Q: What does DFT-r2SCAN give for AlInO<sub>3</sub> (space group R3c)?
A: The atomic volume is 10.2 Å^3/atom.

When In2Se3 (hexagonal) is measured, the density is 5.8 g/cm³ (298 K). When In2Se3 (phase not stated) is measured, the cohesive energy is 3.05 eV per atom (heats of formation).
Task: estimate the r2SCAN+rVV10 result for γ-indium(III) selenide.
Answer: mass density 5.35 g/cm³, energy above the convex hull of competing phases -21 meV atom⁻¹ and cohesive energy per atom 3.34 eV atom⁻¹

Q: What does Meep, on r2SCAN give for RuCrB<sub>4</sub> (space group Pmma) (gap: HSE06, wavelength: 248, period: 100, width: 30, height: 150)?
A: The wire-grid polarizer extinction ratio at 248 nm is 33.0 dB and the wire-grid transmittance T at λ = 248 nm is 48 %.

Q: What does DFT-r2SCAN give for Pb2HfTiO6 (space group R3)?
A: The modulus of rigidity (G) is 23 GPa and the elastic modulus is 56 GPa.

Task: estimate the r2SCAN+U, an upper bound result for molybdenum trioxide (space group Pc).
Answer: stabilisation energy of the polar phase relative to the non-polar reference -4.6 meV atom⁻¹ and barrier height ΔE for switching the polarization from +P to −P 8.3 meV atom⁻¹

Experiment gives CdSnP2 (I-42d) a formation enthalpy of -89.8 kJ/mol.
Q: What does r2SCAN+rVV10 give for cadmium tin phosphide (space group P-4m2)?
A: The formation energy per atom is -0.14 eV atom⁻¹.

Task: estimate the Boltzmann equation in r2SCAN+U result for Cr<sub>4</sub>AlNaO<sub>8</sub> (space group F-43m) (temperature: 300).
Answer: r2SCAN+U BTE mode-averaged phonon linewidth normalized by frequency at 300 K 0.62 % and off-diagonal share of the phonon thermal conductivity at 300 K in an r2SCAN+U BTE calculation 1.20 %

Q: What does DFT-r2SCAN give for CrAl<sub>3</sub>O<sub>6</sub> (2-1-13) (space group R3)?
A: The surface energy is 2.11 J/m2.

Q: What does DFT-r2SCAN give for Na<sub>3</sub>C<sub>4</sub>S (space group Immm)?
A: The calculated E<sub>gap</sub> is 0.00 eV.

When CsIO3 (R3m) is measured, the band gap is 4.2 eV (powder).
Q: What does DFT-HSE06 give for CsIO3 (space group R3m)?
A: The calculated E<sub>gap</sub> is 4.11 eV.

Task: estimate the DFT-r2SCAN result for Tc<sub>2</sub>N (space group P6<sub>3</sub>/mmc).
Answer: atomic volume 11.1 Å^3/atom

Q: What does DFT-r2SCAN give for Al<sub>2</sub>FeMn (space group I4/mmm)?
A: The formation energy per atom is -0.29 eV atom⁻¹.

Q: What does DFT-r2SCAN give for SiBO<sub>2</sub>N (space group Ima2)?
A: The calculated E<sub>gap</sub> is 5.11 eV.

Task: estimate the DFT-r2SCAN result for Ta12C7N (space group R3).
Answer: mass density 14.82 g/cm³, energy above the convex hull of competing phases 69 meV atom⁻¹, cohesive energy per atom 8.34 eV atom⁻¹ and density of states at the Fermi level 0.50 per eV per atom

Q: What does r2SCAN+rVV10 give for nitryl fluoride (011) (space group Aea2)?
A: The surface energy is 0.02 J/m2.

Task: estimate the r2SCAN+rVV10 result for BeAgLiSiTe<sub>4</sub> (space group I-4).
Answer: mass density 5.06 g/cm³, energy above the convex hull of competing phases 61 meV atom⁻¹ and cohesive energy per atom 3.27 eV atom⁻¹